Simulation summary

Q: What does HSE06 hybrid DFT give for Mn2Mg5Ga [Pbam]?
A: The magnetic moment is 1.0 μB per atom.

Q: What does r2SCAN meta-GGA give for Zn3Al2S5Se [R3, #146] (under biaxial strain of +3% in the (0001) plane)?
A: The onset of strong absorption (10 per μm) is 3.922 eV, the reflectance at 589 nm is 17.29 %, the refractive index at 589 nm is 2.423, the extinction coefficient at 589 nm is 0.000, the refractive index at 193 nm is 2.409 and the extinction coefficient at 193 nm is 1.593.

Q: What does PET-OMat-S (machine-learned potential) give for CdIrSn2 [Cmcm]?
A: The lowest optical phonon at the zone centre (negative if imaginary) is 62.02 cm⁻¹.

Task: estimate the HSE06 hybrid DFT result for B7As3Sb4 [R3, #146] (under biaxial strain of -1.2% in the (0001) plane).
Answer: calculated band gap 1.4 eV

Task: estimate the r2SCAN meta-GGA result for Sc3In2N5 [Immm] (+3% biaxial strain in the (100) plane, other dimensions held).
Answer: energy relative to the unstrained cell 30.71 meV/atom and mean in-plane stress, positive in tension 12.89 GPa

Q: What does DFT-LDA give for OsNi6Cu [P4/mmm, #123] (remark: doubtful: it includes the strain energy of another functional's geometry)?
A: The formation energy is 0.1 eV per atom.

Task: estimate the HSE06 hybrid DFT result for LaSc3As4S4 [Pm, #6].
Answer: mean distance from the S site to its 7 nearest neighbours 2.961 Å

Q: What does HSE06 hybrid DFT give for AuCuO [P21/m, #11] (under biaxial strain of -1% in the (100) plane)?
A: The volume is 15 Å³ per atom.

Task: estimate the DFT (PBEsol) result for UCo2In [Fm-3m, #225] (remark: doubtful).
Answer: density of states within about 0.2 eV of the Fermi level 1.519 states/eV per atom and largest spin moment on one atom 1.264 μB

Q: What does DFT (PBEsol) give for LaAsSb [P4/nmm, #129]?
A: The formation energy is -0.9 eV per atom.

Q: What does BEEF-vdW give for ordered Mg0.5Zn0.5Se [P4/mmm, #123]?
A: The elastic constant C13 is 39.53 GPa, the elastic constant C33 is 102.4 GPa, the elastic constant C44 is 37.55 GPa, the Poisson's ratio (Hill average) is 0.256, the longitudinal speed of sound in a polycrystal is 4.641 km/s and the transverse speed of sound in a polycrystal is 2.659 km/s.

Task: estimate the CHGNet 0.3.0 (machine-learned potential) result for hexagonal close-packed Ru ((0001) plane strained biaxially by +1.6%, remaining dimensions unchanged).
Answer: lowest optical phonon at the zone centre (negative if imaginary) 115.0 cm⁻¹

Task: estimate the SevenNet-0 (machine-learned potential) result for AuInSn [R3m, #160].
Answer: elastic constant C44 7.79 GPa, Poisson's ratio (Hill average) 0.454, longitudinal speed of sound in a polycrystal 2.278 km/s, transverse speed of sound in a polycrystal 0.664 km/s and elastic Debye temperature 77.04 K

Q: What does DFT-LDA give for K3NaAg2SbBi [Imm2, #44] (remark: doubtful: it includes the strain energy of another functional's geometry)?
A: The energy relative to the Pm order with 48% unlike pairs is 0.547 meV/atom.

Task: estimate the AM05 result for Ni2GeO4 [Fd-3m, #227] (P = 5 GPa).
Answer: magnetic moment 0.6 μB per atom

Q: What does r2SCAN meta-GGA give for Sc4GeSe3 [P2/c, #13]?
A: The lattice constant a is 6.739 Å, the lattice constant b is 7.772 Å, the lattice constant c is 6.712 Å, the density is 4.903 g/cm³, the mean distance to the nearest neighbour is 2.685 Å and the β of the conventional cell is 109.5 °.

Q: What does PET-MAD-S 1.6 (machine-learned potential) give for Al [P6/mmm, #191]?
A: The volume is 18 Å³ per atom.
As measured, Al (Fm-3m) has a volume of 16.41 Å³/atom (diffraction).

Task: estimate the PET-OMat-S+D3(BJ) (machine-learned potential) result for Y3Sc2In2N7 [I4/mmm, #139].
Answer: lowest optical phonon at the zone centre (negative if imaginary) 66.97 cm⁻¹

Task: estimate the HSE12s result for Pt3Cu4 [R3m, #160] ((0001) plane strained biaxially by +2%, remaining dimensions unchanged).
Answer: density of states within about 0.2 eV of the Fermi level 0.334 states/eV per atom

Q: What does TPSSh give for Ga2O3 [Pnma, #62] (+0.75% uniaxial deformation along [100])?
A: The calculated band gap is 2.6 eV.
Experimentally, unstrained Ga2O3 (β, monoclinic) has a band gap of 4.8 eV (approximate).

Task: estimate the BLYP result for Tl2MnSnTe4 [I-42m] (-1% biaxial strain in the (001) plane).
Answer: magnetic moment 0.0 μB per atom

Q: What does WC give for CsCdAlP2 [C2/m] (remark: doubtful: it includes the strain energy of another functional's geometry)?
A: The formation energy is -0.5 eV per atom.

Task: estimate the vdW-DF-cx result for HfAu4Ag [C2/m, #12] (remark: doubtful: it includes the strain energy of another functional's geometry).
Answer: formation energy -0.3 eV per atom

Q: What does DFT (PBEsol) give for Sr3LaAg4 [R-3m, #166]?
A: The volume is 28 Å³ per atom.